formula; space group; system; theory; remark; result; experiment
tetragonal NiZn₂ScB; P4/mmm; -; LDA; doubtful: it includes the strain energy of another functional's geometry; formation energy -0.13 eV per atom; -
CsCl-type potassium hydride; -; -; PBEsol; -; computed lowest direct bandgap 3.412 eV; -
orthorhombic Ga₅N₂As₃; Imm2; -; r²SCAN; without LO-TO splitting; maximum zone-center phonon frequency (no LO-TO splitting) 618 cm^-1; -
cubic PdRuSc₂; Fm3̄m; -; r²SCAN; -; volume per atom 16.9 Å3/atom; -
tetragonal Ga₂Pd₂Lu; I4/mmm; on the lattice of LuPd2Si2; WC; -; density of electronic states g(E) within roughly 0.2 eV on either side of the Fermi level 0.597 states/eV per atom; -
orthorhombic FeNb₅; Cmmm; -; PBEsol; without LO-TO splitting; maximum zone-center phonon frequency (no LO-TO splitting) 241 cm^-1; -
orthorhombic ordered Si₀.₅Ge₀.₅; Pmma; at 2 GPa; PBEsol; -; volume per atom 20.8 Å3/atom; -
trigonal strontium arsenide; P3̄m1; -; WC; doubtful: it relaxed to a cell whose proportions differ from the given one's by over 8%; "elastic stiffness constant C13 31.65 GPa; elastic stiffness constant C33 23.14 GPa; elastic stiffness constant C44 29.48 GPa; Poisson's ratio (Voigt–Reuss–Hill average) 0.311; speed of sound (longitudinal, polycrystalline) 3.134 km/s; polycrystalline transverse sound velocity 1.642 km/s"; -
trigonal WAlInO₆; P3̄1c; -; SCAN+rVV10; -; volume per atom 10.9 Å3/atom; -
TaMnCrS6; Cm; -; r2SCAN-L; -; net magnetization 0.67 μ_B/atom; -
rhombohedral BiKSe₂; R3m; at 4.5 GPa; DD-RSH-CAM; -; computed lowest direct bandgap 2.125 eV; BiKSe2 (alloy, Fm-3m) at ambient pressure: band gap 0.84 eV (diffuse reflectance)
L10 PtV; -; -1% biaxial strain in the (001) plane; HSE06; -; lowest optical phonon frequency at Γ (imaginary shown as negative) 176.8 cm^-1; -
Ca2GeSiN4; I-4; -; r²SCAN; without LO-TO splitting; maximum zone-center phonon frequency (no LO-TO splitting) 855 cm^-1; -
cubic Hf₃TaC₄; Pm3̄m; -; MACE-MPA-0 (machine-learned potential); -; formation energy -0.95 eV per atom; -
trigonal PdAu; P3m1; -; r²SCAN; -; ρ(300 K) 8.8 μΩ cm; PdAu (alloy, Fm-3m): resistivity 23.53 μΩ cm (293 K, recommended value from a critical evaluation of measurements)
orthorhombic Bi₂CaS₄; Cmcm; -; PET-OMat-S (machine-learned potential); -; volume per atom 25.7 Å3/atom; -
Cu2TlGaS4; I-4; -; SCAN; doubtful: it includes the strain energy of another functional's geometry; formation energy -0.50 eV per atom; -
WMo2Al; P42/mmc; -; PET-OMAD-S (machine-learned potential); -; "Voigt–Reuss–Hill shear modulus 133.4 GPa; Young's modulus E in the Hill approximation 336.6 GPa; elastic stiffness constant C11 464.3 GPa; elastic stiffness constant C12 121.0 GPa; elastic stiffness constant C13 116.8 GPa; elastic stiffness constant C33 479.0 GPa"; -
Mg3Cd3S5Se; P3m1; -; PBEsol; -; formation energy -1.00 eV per atom; -
tetragonal CdSiN₂; I4̄2d; -; vdW-DF3-opt1; -; formation energy -0.73 eV per atom; -
rhombohedral Al₄CaAs₄Se; R3m; -; PBEsol; -; volume per atom 24.6 Å3/atom; -
V2Sn; I4/mmm; at 9 GPa; MACE-MPA-0 (machine-learned potential); without LO-TO splitting; maximum zone-center phonon frequency (no LO-TO splitting) 265 cm^-1; -
hexagonal cadmium sulfide; -; -1% uniaxial strain along [11-20]; PET-OMAD-S (machine-learned potential); -; volume per atom 24.7 Å3/atom; unstrained CdS (P63mc): volume 25.12 Å³/atom (diffraction)
MgTiF6; Fm-3m; on the lattice of MgZrF6; HSE06; -; computed lowest direct bandgap 6.617 eV; -